Computed values

Task: estimate the HSE06 hybrid DFT result for a neutral La-on-Rb antisite defect (LaRb) in LaRbS2 (space group R-3m) (-2% biaxial strain in the (0001) plane, 28-atom supercell).
Answer: theoretical maximum gap around the Fermi energy 2.629 eV, theoretical energy gap between occupied and unoccupied states 0.251 eV and highest spin magnetic moment among all atomic sites 0.288 Bohr magnetons
In experiments on LaRbS2 (R-3m), the band gap is 3.84 eV (doped, band edge in photoluminescence excitation).

Q: What does PBE+D3(BJ) give for AlGaInN3 (space group P3m1)?
A: The theoretical maximum gap around the Fermi energy is 0.843 eV and the theoretical energy gap between occupied and unoccupied states is 0.843 eV.

Task: estimate the r2SCAN meta-GGA result for a neutral Mg vacancy in rutile MgF2 (space group P42/mnm) (24-atom cell).
Answer: theoretical maximum gap around the Fermi energy 7.920 eV and theoretical energy gap between occupied and unoccupied states 0.000 eV
Experimentally, undoped MgF2 (P42/mnm) has an optical gap of 11.8 eV (single crystal).

Q: What does WC give for a neutral missing Si atom (VSi) in ordered Ge1.5Si1.5N4 (space group R3) (28-atom host supercell)?
A: The theoretical maximum gap around the Fermi energy is 1.886 eV and the theoretical energy gap between occupied and unoccupied states is 0.000 eV.

Task: estimate the vdW-DF2 result for Zn4Mg2S5Se (space group P3m1).
Answer: theoretical maximum gap around the Fermi energy 1.861 eV and theoretical energy gap between occupied and unoccupied states 1.861 eV

Task: estimate the HSE06 hybrid DFT result for AgSrAs (space group P63/mmc).
Answer: theoretical maximum gap around the Fermi energy 0.394 eV and theoretical energy gap between occupied and unoccupied states 0.394 eV

Q: What does DFT (PBEsol) give for ordered In0.6Ga0.4N (space group Cm) (remark: doubtful: the k-points may have missed a band edge, or a crossing of bands)?
A: The theoretical maximum gap around the Fermi energy is 0.251 eV.

Q: What does rev-vdW-DF2 give for W4S3Se4Te (space group P3m1)?
A: The theoretical maximum gap around the Fermi energy is 0.610 eV and the theoretical energy gap between occupied and unoccupied states is 0.610 eV.

Task: estimate the HSE06@PBE result for TaLi3O4 (space group Pmn21).
Answer: theoretical maximum gap around the Fermi energy 6.980 eV and theoretical energy gap between occupied and unoccupied states 6.980 eV
In experiments on TaLi3O4 (alloy, Fm-3m), the band gap is 4.65 eV.

Q: What does DFT (PBE) give for ordered Sn0.5Si0.5C (space group P3m1)?
A: The theoretical maximum gap around the Fermi energy is 1.173 eV and the theoretical energy gap between occupied and unoccupied states is 1.173 eV.

Q: What does DFT (PBEsol) give for sulvanite-type Cu3TaSe4 (space group P-43m)?
A: The theoretical maximum gap around the Fermi energy is 1.555 eV and the theoretical energy gap between occupied and unoccupied states is 1.555 eV.
In experiments on it, the band gap is 2.43 eV (powder, optical absorption).

Q: What does r2SCAN+rVV10 give for P-site Sb (SbP) in zinc blende GaP (space group F-43m) (1 out of 27)?
A: The theoretical maximum gap around the Fermi energy is 1.667 eV and the theoretical energy gap between occupied and unoccupied states is 1.667 eV.
Experiment gives GaP (F-43m) a band gap of 2.3 eV (p-type).

Task: estimate the B3LYP+D3(BJ) result for a neutral missing Zn atom (VZn) in ZnMg2O3 (space group P-3m1) (24-atom host supercell).
Answer: theoretical maximum gap around the Fermi energy 4.599 eV, theoretical energy gap between occupied and unoccupied states 0.000 eV, total spin magnetic moment of the cell 2 Bohr magnetons and highest spin magnetic moment among all atomic sites 0.254 Bohr magnetons

Q: What does HSE06 hybrid DFT give for Sb-site As (AsSb) in trigonal Cs3Sb2Cl9 (space group P321) (1 out of 4)?
A: The theoretical maximum gap around the Fermi energy is 2.923 eV and the theoretical energy gap between occupied and unoccupied states is 2.923 eV.
As measured, undoped Cs3Sb2Cl9 (P321) has an optical gap of 2.96 eV (powder, diffuse reflectance).

Task: estimate the HSE03 result for a neutral O vacancy in calcite-type GaBO3 (space group R-3c) (40-atom cell).
Answer: theoretical maximum gap around the Fermi energy 4.195 eV and theoretical energy gap between occupied and unoccupied states 4.195 eV

Q: What does WC give for malayaite (SnCaSiO5)?
A: The theoretical maximum gap around the Fermi energy is 3.322 eV and the theoretical energy gap between occupied and unoccupied states is 3.322 eV.

Task: estimate the HSE06 hybrid DFT result for the neutral F interstitial (F_i) in LiIO3 (space group P3) (30-atom host supercell).
Answer: theoretical maximum gap around the Fermi energy 3.600 eV, theoretical energy gap between occupied and unoccupied states 0.745 eV, total spin magnetic moment of the cell 0.988 Bohr magnetons and highest spin magnetic moment among all atomic sites 0.151 Bohr magnetons
In experiments on undoped LiIO3 (P63), the optical gap is 4.0 eV (single crystal, approximate one-photon absorption edge).

Q: What does r2SCAN meta-GGA give for O-site N (NO) (next to 1 Ge and 2 Si) in ordered Ge0.5Si0.5O2 (space group Cmmm) (biaxial ε∥ = +2% on (001) ≡ {001}_tet, 25% N) (remark: doubtful)?
A: The theoretical maximum gap around the Fermi energy is 1.355 eV.

Task: estimate the HSE06 hybrid DFT result for a neutral Li-on-Zn antisite defect (LiZn) in Zn4Li4As3P (space group P-43m) (24-atom host supercell).
Answer: theoretical maximum gap around the Fermi energy 1.522 eV and theoretical energy gap between occupied and unoccupied states 0.000 eV

Task: estimate the HSE06@PBE result for a neutral Bi-on-Sb antisite in a sheet of BiSbTe3 (20-atom cell) (remark: doubtful).
Answer: theoretical maximum gap around the Fermi energy 1.240 eV

Q: What does PBE0 give for a neutral Zn-on-Mg antisite in MgZn2S3 (space group P3m1) (24-atom cell)?
A: The theoretical maximum gap around the Fermi energy is 4.242 eV and the theoretical energy gap between occupied and unoccupied states is 4.242 eV.

Task: estimate the DFT-LDA result for Na-site Pb (PbNa) in Na2KBN2 (space group I4/mmm) (1 out of 10) (remark: doubtful: the moment doesn't fit the electron count, so bands are partly filled on this k-mesh).
Answer: theoretical maximum gap around the Fermi energy 1.304 eV and theoretical energy gap between occupied and unoccupied states 0.000 eV

Q: What does HSE06@PBE give for Li2ZnSnSe4 (space group I-4)?
A: The theoretical maximum gap around the Fermi energy is 2.310 eV and the theoretical energy gap between occupied and unoccupied states is 2.310 eV.
In experiments on Li2ZnSnSe4 (Pc), the band gap is 2.0 eV (powder, diffuse reflectance).

Q: What does HSE06@PBE give for HfCl4 (space group P-1)?
A: The theoretical maximum gap around the Fermi energy is 5.449 eV and the theoretical energy gap between occupied and unoccupied states is 5.449 eV.